DFT results

DFT (r2SCAN) run on ordered In₀.₅Ga₀.₅P (P3m1, trigonal), (0001) plane strained biaxially by +1.2% (remark: without LO-TO splitting) finished: highest phonon wavenumber at q = 0 (without LO–TO splitting) = 354 cm-1 [measured: unstrained In0.5Ga0.5P (alloy, F-43m): highest zone-centre phonon = 372 cm⁻¹ (infrared transmission)]
rev-vdW-DF2 run on Sc₂SeTe₂ (R3̄m, rhombohedral) finished: lowest optical-branch frequency at the BZ center (negative for an imaginary mode) = 49.86 cm-1
SevenNet-0 (machine-learned potential) run on AlAsPTl (P3m1, trigonal) finished: cell volume per atom = 26.2 Å^3/atom
DFT (PBE) run on GeSi3 (R3m), +2% biaxial strain in the (0001) plane, other dimensions held finished: calculated band gap = 0.56 eV
PBE+D3(BJ) run on PtSSe (C2/m, monoclinic), (001) plane strained biaxially by -1.6% finished: a-axis length = 11.21 Å, b-axis lattice constant = 3.616 Å, c-axis lattice parameter = 6.391 Å, density ρ = 9.446 g/cm³, nearest-neighbor distance averaged over all atoms = 2.430 Å, min. Se–1NN distance = 2.492 Å
DFT (PBEsol) run on Ti3SiO8 (P2/m), -1.2% biaxial strain in the (001) plane finished: a-axis length = 4.437 Å, b-axis lattice constant = 2.838 Å, c-axis lattice parameter = 9.177 Å, density ρ = 4.305 g/cm³, nearest-neighbor distance averaged over all atoms = 1.861 Å, min. Ti–1NN distance = 1.895 Å
PET-OMat-S (machine-learned potential) run on C₃Ge₅ (P4̄3m, cubic), +2% [001] uniaxial strain, lateral dimensions fixed finished: lowest optical-branch frequency at the BZ center (negative for an imaginary mode) = 137.7 cm-1
DFT (PBEsol) run on Al₂CaHfO₆ (R32, rhombohedral) finished: average electron effective mass = 0.68 m₀
rVV10 run on GeSb₂SeTe₃, sheet (remark: doubtful) finished: VBM depth below vacuum = 4.81 eV
DFT (PBEsol) run on Co₂IrTa (P4/mmm, tetragonal) finished: N(E) within ~0.2 eV of EF = 0.822 states/eV per atom, average Fermi velocity = 3.054 10⁵ m/s
vdW-DF-cx run on GeTiZr (Cmcm, orthorhombic) finished: cell volume per atom = 18.1 Å^3/atom
PBE+D3(BJ) run on ordered GeS₀.₅Se₁.₅ (P3̄m1, trigonal) finished: N(E) within ~0.4 eV of EF = 0.253 states/eV per atom
DFT (PBEsol) run on TaTiW₂ (Pmmm, orthorhombic) (remark: without LO-TO splitting) finished: highest phonon wavenumber at q = 0 (without LO–TO splitting) = 285 cm-1
DFT (PBE) run on ordered Ta₀.₅Nb₀.₅VO₅ (Amm2, orthorhombic), biaxially strained by +3% in the (001) plane, cell otherwise fixed (remark: doubtful) finished: average electron effective mass = 1.31 m₀
HSE06@PBE run on LiNa2SbI6 (P4/m) finished: calculated Eg (direct) = 0.622 eV
DFT (r2SCAN) run on ordered BaZr₀.₅Ti₀.₅O₃ (P4/mmm, tetragonal), relaxed from a Pmm2 structure finished: formation energy = -3.54 eV atom⁻¹
DFT (PBE) run on PbSnTe2 (R-3m) finished: lowest optical-branch frequency at the BZ center (negative for an imaginary mode) = -28.25 cm-1
DFT (PBEsol) run on ordered W₀.₈Mo₀.₂ (C2/m, monoclinic), (100) plane strained biaxially by +2.4% finished: N(E) within ~0.2 eV of EF = 0.499 states/eV per atom, energy relative to the unstrained structure = 29.07 meV/atom, half-trace of the in-plane stress tensor (compression negative) = 12.12 GPa
MACE-MPA-0 (machine-learned potential) run on Co₂FeMnNi₄ (Pmm2, orthorhombic) finished: cell volume per atom = 11.3 Å^3/atom
rev-vdW-DF2 run on CdCl2 (R-3m), -0.75% biaxial strain in the (0001) plane finished: cell volume per atom = 24.7 Å^3/atom [measured: unstrained CdCl2 (R-3m): volume = 24.94 Å³/atom (diffraction)]
DFT (r2SCAN) run on ordered CuGa₀.₅Al₀.₅O₂ (P3̄m1, trigonal), (0001) plane strained biaxially by +2% finished: energy relative to the unstrained structure = 8.351 meV/atom, half-trace of the in-plane stress tensor (compression negative) = 6.195 GPa
revPBE run on Fe2P-type GePt₂ finished: N(E) within ~0.2 eV of EF = 0.222 states/eV per atom
r²SCAN+D4 run on AuTh (Cmcm, orthorhombic), (001) plane strained biaxially by +3% finished: calculated band gap = 0.00 eV
PET-OMAD-S (machine-learned potential) run on ordered Ba₀.₅Sr₀.₅HfO₃ (P4/mmm, tetragonal), (001) plane strained biaxially by -0.75% finished: cell volume per atom = 13.9 Å^3/atom